HfSSe, sheet; PET-OMAD-S (machine-learned potential); frequency of the lowest Γ-point optical mode (negative values denote imaginary frequencies) 104.1 cm⁻¹
LaO$_{9}$Y$_{5}$ (space group Cm), +1.6% biaxial strain in the (001) plane; PET-OMAD-S (machine-learned potential); cell volume per atom 14.3 A^3/atom
cubic indium monophosphide (space group F$\bar{4}$3m), -1% uniaxial strain along [110]; Vashishta (force field); cell volume per atom 25.2 A^3/atom [experiment: unstrained InP (F-43m): volume 25.41 Å³/atom (diffraction)]
MoSSe (space group P$\bar{3}$m1); PBE+D3(BJ); VRH shear modulus G 42.63 GPa; Young's modulus (Voigt–Reuss–Hill average) 102.8 GPa; elastic tensor component C$_{11}$ 206.9 GPa; elastic tensor component C$_{12}$ 46.95 GPa; elastic tensor component C$_{13}$ 11.94 GPa
PtRu$_{3}$Si$_{5}$Ti (space group P4mm); MACE-MPA-0 (machine-learned potential); cell volume per atom 13.2 A^3/atom
AlGaN$_{3}$Sc (space group P3m1); MACE-MPA-0 (machine-learned potential); elastic tensor component C$_{44}$ 97.46 GPa; ν (Hill average) 0.285; aggregate compressional wave velocity V$_{P}$ 8.575 km s⁻¹; v$_{t}$ (polycrystal) 4.705 km s⁻¹; Debye temperature Θ$_{D}$ from the average sound velocity 726.3 K
GaSSeTl (space group P$\bar{6}$m2), +3% uniaxial strain along [11-20], other dimensions held; DFT-LDA; calculated bandgap energy 0.00 eV
BiN$_{2}$SbSr$_{6}$ (space group Fm$\bar{3}$m); PET-OMAD-S (machine-learned potential); formation energy per atom -0.98 eV per atom
FeMnNi$_{2}$ (space group P4/mmm), -2% biaxial strain in the (001) plane; GGA-PBEsol; strain component in the direction normal to (001) 1.896 %
rhodochrosite (manganous carbonate), no spin; PBEsol+U (remark: doubtful: it includes the strain energy of another functional's geometry); total energy relative to the ferromagnetically initialized calculation 3756 meV per Mn atom
AgBr$_{6}$InRb$_{2}$ (space group Fm$\bar{3}$m), on the lattice of Cs2AgInBr6; GGA-PBEsol; bulk modulus K 26 GPa
Ag$_{5}$CuSn$_{6}$ (space group P$\bar{3}$m1), -1.5% biaxial strain in the (0001) plane; r²SCAN; N(E) within ~0.4 eV of E$_{F}$ 0.341 states/eV per atom; mean in-plane normal stress in the tension-positive convention -2.094 GPa
AlGa$_{2}$In$_{3}$N$_{6}$ (space group P31m), -1.5% uniaxial strain along [0001]; GGA-PBEsol; orientationally averaged effective hole mass (harmonic average) 0.276 m₀; strain energy per atom 2.455 meV/atom; uniaxial tensile stress (negative in compression) -3.937 GPa
Al$_{2}$CoNi (space group P4/mmm); rSCAN; cell volume per atom 11.5 A^3/atom
CoBi2MnO6 (space group C2/c); PBE+U; cell parameter a 9.628 Å; cell parameter along the b axis 5.500 Å; cell parameter along the c axis 9.744 Å; β angle of the conventional unit cell 108.1 degrees
MgPbSSe (space group R3m), -2.4% biaxial strain in the (11-20) plane; GGA-PBEsol; electron band mass 0.26 m₀
ordered PbS$_{0.5}$Se$_{0.5}$, sheet, +1.5% biaxial strain in its plane; PBE0@PBE (remark: doubtful); CBM depth below vacuum 2.69 eV
Ba2TiNbO6 (space group P4/mmm); GGA-PBEsol (remark: without LO-TO splitting); highest-frequency Γ mode without LO–TO splitting 599 cm⁻¹
erniggliite (As$_{2}$S$_{6}$SnTl$_{2}$); GW (G₀W₀@PBE); calculated direct gap E$_{g}$,dir 1.759 eV [experiment: optical gap 1.68 eV (at an unstated temperature, by diffuse reflectance)]
AsTe (space group Fm-3m), +1% biaxial strain in the (001) plane; rev-vdW-DF2; N(E) within ~0.2 eV of E$_{F}$ 0.586 states/eV per atom; mean Fermi speed 14.13 10⁵ m/s; strain energy per atom 2.608 meV/atom; mean in-plane normal stress in the tension-positive convention 1.500 GPa
AgF$_{6}$K$_{2}$Mn (space group Fm$\bar{3}$m); PW91; net magnetic moment μ 0.40 μ_B/atom
Mn$_{3}$NiO$_{7}$ (space group R$\bar{3}$); PBE+U; cell parameter a 7.654 Å; cell parameter along the c axis 14.73 Å
Fe$_{2}$NiPt (space group Pmm2); GGA-PBE; N(E) within ~0.4 eV of E$_{F}$ 0.834 states/eV per atom; spin polarization near the Fermi level -34.08 %; highest spin magnetic moment among all atomic sites 2.761 μ_B
α-germanium(II) telluride, +3% biaxial strain in the (0001) plane; r²SCAN+rVV10 (remark: without LO-TO splitting); highest-frequency Γ mode without LO–TO splitting 131 cm⁻¹ [experiment: unstrained GeTe (rhombohedral, R3m): highest zone-centre phonon 123 cm⁻¹ (A1 mode, Raman)]
orthorhombic lithium selenoindate, -3% biaxial strain in the (010) plane; r²SCAN+rVV10; electron band mass 0.25 m₀
Br$_{3}$CoLa$_{3}$ (space group Pm$\bar{3}$m); PET-OMat-S (machine-learned potential); aggregate compressional wave velocity V$_{P}$ 3.757 km s⁻¹; v$_{t}$ (polycrystal) 2.089 km s⁻¹; Debye temperature Θ$_{D}$ from the average sound velocity 219.9 K
cesium manganese triiodide (space group P6$_{3}$/mmc); r²SCAN; cell parameter a 8.283 Å; cell parameter along the c axis 6.946 Å; density 4.575 g/cc; mean nearest-neighbour distance 3.155 Å; smallest first-neighbour distance of cesium 4.142 Å; maximum first-shell bond length around cesium 4.250 Å [experiment: a = 8.18, c = 6.95 Å (single crystal, X-ray diffraction)]
boron nitride, sheet, -1% biaxial strain in its plane; Tersoff (force field); strain energy per atom 6.297 meV/atom; mean in-plane stress (σ$_{xx}$ + σ$_{yy}$)/2 (negative in compression) -3.825 N/m
terbium nickel silicide (TbNi₄Si) (space group Cmmm, no. 65), -1% (001) biaxial strain; GGA-PBE; cell volume per atom 13.5 A^3/atom
In4GaSb5 (space group Imm2), +1.2% uniaxial strain along [001]; PET-OMAD-S (machine-learned potential); strain energy per atom 0.544 meV/atom; uniaxial tensile stress (negative in compression) 0.451 GPa
ordered Sn$_{0.25}$Si$_{0.75}$O$_{2}$ (space group P3m1); r²SCAN; orientationally averaged effective hole mass (harmonic average) 2.165 m₀
CdCu$_{2}$S$_{2}$SnTe$_{2}$ (space group Fmm2), +2% biaxial strain in the (001) plane; r²SCAN; strain energy per atom 3.943 meV/atom; mean in-plane normal stress in the tension-positive convention 1.219 GPa